First-principles data

Crystal	Symmetry	Case	observed	Theory	Remark	Result
palmierite-type Sr3V2O8	-	ε_[1-100] = +1.5%, uniaxial	unstrained Sr3V2O8 (R-3m): a = 5.619, c = 20.105 Å (powder, 295 K, combined X-ray and neutron Rietveld refinement)	r2SCAN	-	lattice constant a 5.676 Å; lattice constant c 20.10 Å; density 4.420 g/cm³; mean distance to the nearest neighbour 1.888 Å; shortest distance from O to its first shell of neighbours 1.697 Å; longest distance from O to its first shell of neighbours 1.724 Å
CuAgCdGeSe2Te2	P1	+2% uniaxial strain along [010]	-	r2SCAN	-	lattice constant a 6.044 Å; lattice constant b 6.228 Å; lattice constant c 7.210 Å; density 5.809 g/cm³; mean distance to the nearest neighbour 2.514 Å; shortest distance from Ag to its first shell of neighbours 2.626 Å
Fe2CoAl2Ga2	Fmmm	(001) plane strained biaxially by -1.5%	-	r2SCAN	-	lattice constant a 5.602 Å; lattice constant b 7.794 Å; lattice constant c 8.026 Å; density 6.900 g/cm³; mean distance to the nearest neighbour 2.400 Å; shortest distance from Fe to its first shell of neighbours 2.400 Å
Mo3Si4C7	R3m	at 10 GPa	-	r2SCAN	-	lattice constant a 3.059 Å; lattice constant c 56.57 Å; density 5.263 g/cm³; mean distance to the nearest neighbour 1.890 Å; shortest distance from C to its first shell of neighbours 1.839 Å; longest distance from C to its first shell of neighbours 2.082 Å
Au4Sn3Sb	I4/mmm	-	-	r2SCAN	-	lattice constant a 5.695 Å; lattice constant c 11.39 Å; density 11.38 g/cm³; mean distance to the nearest neighbour 2.837 Å
ordered Mg0.75Cd0.25F2	Cmmm	(100) plane strained biaxially by +3%	-	PBEsol	-	lattice constant a 6.584 Å; lattice constant b 6.972 Å; lattice constant c 6.540 Å; density 3.731 g/cm³; mean distance to the nearest neighbour 2.029 Å; shortest distance from Mg to its first shell of neighbours 1.962 Å
MgPb4S5	R-3m	-	-	r2SCAN	-	lattice constant a 4.100 Å; lattice constant c 51.10 Å; density 6.786 g/cm³; mean distance to the nearest neighbour 2.889 Å
Pd4AuCuSn4	Pm	-	-	r2SCAN	-	lattice constant a 5.538 Å; lattice constant b 4.459 Å; lattice constant c 7.670 Å; density 10.18 g/cm³; mean distance to the nearest neighbour 2.653 Å; β of the conventional cell 91.12 °
TiAlO3	R-3	+1% biaxial strain in the (0001) plane	-	r2SCAN	-	lattice constant a 4.946 Å; lattice constant c 13.67 Å; density 4.225 g/cm³; mean distance to the nearest neighbour 1.895 Å; shortest distance from Al to its first shell of neighbours 1.863 Å; longest distance from Al to its first shell of neighbours 1.986 Å
MoPO5	C2/c	at 6 GPa	MoPO5 (P4/n) at ambient pressure: density 4.06 g/cm³ (single crystal, directly measured density)	r2SCAN	-	lattice constant a 7.410 Å; lattice constant b 6.823 Å; lattice constant c 7.252 Å; density 4.350 g/cm³; mean distance to the nearest neighbour 1.621 Å; shortest distance from P to its first shell of neighbours 1.516 Å
SnSiO3	P2/c	-	-	PBEsol	-	lattice constant a 11.39 Å; lattice constant b 6.954 Å; lattice constant c 12.97 Å; density 4.402 g/cm³; mean distance to the nearest neighbour 1.728 Å; β of the conventional cell 120.8 °
Ir2RhS8	P-1	-	-	r2SCAN	-	lattice constant a 5.682 Å; lattice constant b 5.686 Å; lattice constant c 5.693 Å; density 6.717 g/cm³; mean distance to the nearest neighbour 2.215 Å
SrFeVF7	C2	-	-	PBE+U	-	lattice constant a 10.98 Å; lattice constant b 10.45 Å; lattice constant c 5.516 Å; β of the conventional cell 118.3 °
SiO2	P6322	-	a = 5.05, c = 8.25 Å (tridymite, hexagonal P6322, high-temperature form, exists 350-465 C); SiO2 (amorphous, fused quartz glass): density 2.2 g/cm³ (293 K)	HSE06	-	lattice constant a 5.079 Å; lattice constant c 8.555 Å; density 2.088 g/cm³; mean distance to the nearest neighbour 1.605 Å
AgCu2In5	Cm	-0.8% biaxial strain in the (001) plane	-	r2SCAN	-	lattice constant a 9.320 Å; lattice constant b 3.137 Å; lattice constant c 11.49 Å; density 8.170 g/cm³; mean distance to the nearest neighbour 2.799 Å; shortest distance from Ag to its first shell of neighbours 2.797 Å
Mn3Si	Fm-3m	+1% uniaxial strain along [111]	unstrained Mn3Si (cubic DO3 (ordered Fe3Al type), Fm-3m): a = 5.722 Å (powder X-ray diffraction); unstrained Mn3Si (cubic, Fm-3m): density 6.6 g/cm³ (theoretical density)	PBEsol	doubtful	lattice constant a 5.576 Å; density 7.392 g/cm³; mean distance to the nearest neighbour 2.408 Å; shortest distance from Mn to its first shell of neighbours 2.408 Å; longest distance from Mn to its first shell of neighbours 2.435 Å; mean transverse strain -0.231 %
OF2	Pnma	-	-	r2SCAN+D3(BJ)	doubtful	lattice constant a 9.578 Å; lattice constant b 3.086 Å; lattice constant c 5.309 Å; density 2.286 g/cm³; mean distance to the nearest neighbour 1.417 Å
ordered Ta1.5Nb0.5O5	P1	ε_[100] = +3%, uniaxial	-	r2SCAN	-	lattice constant a 5.023 Å; lattice constant b 5.488 Å; lattice constant c 6.852 Å; density 7.731 g/cm³; mean distance to the nearest neighbour 1.890 Å; shortest distance from O to its first shell of neighbours 1.806 Å
GeSi6C	Amm2	ε_[001] = +0.75%, uniaxial	-	r2SCAN	-	lattice constant a 3.660 Å; lattice constant b 7.383 Å; lattice constant c 10.51 Å; density 2.961 g/cm³; mean distance to the nearest neighbour 2.149 Å; shortest distance from Ge to its first shell of neighbours 2.297 Å
MgPtAu6	I4/mmm	-	-	r2SCAN	-	lattice constant a 4.058 Å; lattice constant c 16.60 Å; density 17.02 g/cm³; mean distance to the nearest neighbour 2.853 Å
SnPb4Se5	R-3m	ε_[1-100] = -2.4%, uniaxial	-	r2SCAN	-	lattice constant a 4.276 Å; lattice constant c 53.75 Å; density 7.744 g/cm³; mean distance to the nearest neighbour 3.046 Å; shortest distance from Sn to its first shell of neighbours 3.003 Å; longest distance from Sn to its first shell of neighbours 3.024 Å
NbCo3	I4/mmm	at 3 GPa	-	PBEsol	-	lattice constant a 3.581 Å; lattice constant c 7.208 Å; density 9.690 g/cm³; mean distance to the nearest neighbour 2.532 Å; shortest distance from Nb to its first shell of neighbours 2.532 Å; longest distance from Nb to its first shell of neighbours 2.540 Å
CAuClSe	Cmcm	-	-	HSE06+D3	-	lattice constant a 4.151 Å; lattice constant b 17.18 Å; lattice constant c 6.626 Å; density 4.545 g/cm³; mean distance to the nearest neighbour 1.856 Å; shortest distance from Au to its first shell of neighbours 1.883 Å
ZnIn2GeO6	P-6m2	-	-	r2SCAN	-	lattice constant a 3.400 Å; lattice constant c 11.97 Å; density 6.421 g/cm³; mean distance to the nearest neighbour 1.957 Å
BaSbH	P1	+3% biaxial strain in the (010) plane	-	PBEsol	-	lattice constant a 5.525 Å; lattice constant b 5.381 Å; lattice constant c 6.736 Å; density 5.018 g/cm³; mean distance to the nearest neighbour 2.146 Å; shortest distance from Sb to its first shell of neighbours 2.660 Å
MgAl10O16	R3m	ε_[1-100] = -0.8%, uniaxial	-	HSE06	-	lattice constant a 5.625 Å; lattice constant c 27.14 Å; density 3.665 g/cm³; mean distance to the nearest neighbour 1.811 Å; shortest distance from Al to its first shell of neighbours 1.743 Å; longest distance from Al to its first shell of neighbours 2.014 Å
Cu2SiSe3	P21/c	(001) plane strained biaxially by +1.5%	unstrained Cu2SiSe3 (β, monoclinic, Cc): density 5.237 g/cm³ (X-ray density)	PBEsol	-	lattice constant a 6.433 Å; lattice constant b 6.518 Å; lattice constant c 13.28 Å; density 5.322 g/cm³; mean distance to the nearest neighbour 2.336 Å; shortest distance from Si to its first shell of neighbours 2.256 Å
SrCuSeF	P4/nmm	-	a = 4.063, c = 8.842 Å (diffraction)	PBEsol	-	lattice constant a 4.021 Å; lattice constant c 8.729 Å; density 5.861 g/cm³; mean distance to the nearest neighbour 2.477 Å
NbAs2	C2/m	-	a = 9.356, b = 3.382, c = 7.797 Å (powder XRD, on the paper's own axes), density 7.41 g/cm³ (monoclinic)	r2SCAN	-	lattice constant a 9.370 Å; lattice constant b 3.415 Å; lattice constant c 7.837 Å; density 7.386 g/cm³; mean distance to the nearest neighbour 2.609 Å; β of the conventional cell 119.5 °
Na2FeO4	Cmcm	-	a = 5.675, b = 9.349, c = 7.16 Å (powder, diffraction cell quoted from ICSD 50478, on the paper's own axes)	PBEsol	-	lattice constant a 5.773 Å; lattice constant b 9.204 Å; lattice constant c 7.158 Å; density 2.896 g/cm³; mean distance to the nearest neighbour 1.845 Å
In7PAs4Sb2	R3m	(10-10) plane strained biaxially by +4.5%	-	r2SCAN	-	lattice constant a 4.341 Å; lattice constant c 78.79 Å; density 5.155 g/cm³; mean distance to the nearest neighbour 2.700 Å; shortest distance from In to its first shell of neighbours 2.636 Å; longest distance from In to its first shell of neighbours 2.944 Å
KAgO2	Pmmm	-	-	HSE06	-	lattice constant a 2.974 Å; lattice constant b 3.668 Å; lattice constant c 5.898 Å; density 4.619 g/cm³; mean distance to the nearest neighbour 2.211 Å; shortest distance from Ag to another atom 1.994 Å